Simulation summary

Task: estimate the DFT (PBE) result for GaZnNi₂ (space group Pmm2) (-0.75% uniaxial strain along [001]).
Answer: calculated band gap 0.00 eV

Q: What does MACE-MPA-0 (machine-learned potential) give for Fe₃MnN (space group P4/mmm) (+6.75% shear strain between [001] and [110])?
A: The E_strain is 14.73 meV/atom and the shear stress τ is 6.464 GPa.

In the lab, AsS (P21/c) shows a volume of 24.96 Å³/atom (293 K, diffraction).
Task: estimate the r2SCAN+D3(BJ) result for realgar (AsS) (space group P21/c).
Answer: atomic volume 24.9 Å3/atom

Q: What does DFT (PBE) give for SnTiS₂Se₂ (space group Cm)?
A: The distance from sulfur to the closest atom in its first coordination shell is 2.317 angstrom and the maximum distance from S to its first-shell neighbors is 2.753 angstrom.

Q: What does MACE-MPA-0+D3(BJ) (machine-learned potential) give for CsSb₂Se₄ (space group P1̄) (+3% biaxial strain in the (001) plane)?
A: The atomic volume is 31.5 Å3/atom.

Q: What does WC give for ZrN (space group P63/mmc) (-1% biaxial strain in the (0001) plane)?
A: The DOS within ~0.2 eV of E_F is 0.283 states/eV per atom.

Task: estimate the PET-OMAD-S (machine-learned potential) result for AgAl (space group R3̄m).
Answer: Debye temperature from elastic constants 338.5 K

Task: estimate the DFT (LDA) result for rock-salt VO (space group Fm-3m).
Answer: Fermi-level density of states 1.084 states/eV per atom and average Fermi velocity 4.741 10⁵ m/s

Task: estimate the DFT (LDA) result for LuB4 (space group P4/mbm).
Answer: formation energy from the elements -0.57 eV per atom

Q: What does PET-MAD-S 1.6 (machine-learned potential) give for MoW₂N₃ (space group R3) (-0.8% biaxial strain in the (0001) plane)?
A: The atomic volume is 11.7 Å3/atom.

Task: estimate the SevenNet-0 (machine-learned potential) result for Ir₂RhTa (space group P4/mmm).
Answer: formation energy from the elements -0.68 eV per atom

Q: What does PBE+U give for cubic PbTiO3 (space group Pm-3m) (remark: doubtful)?
A: The conduction-band effective mass is 0.81 m_e.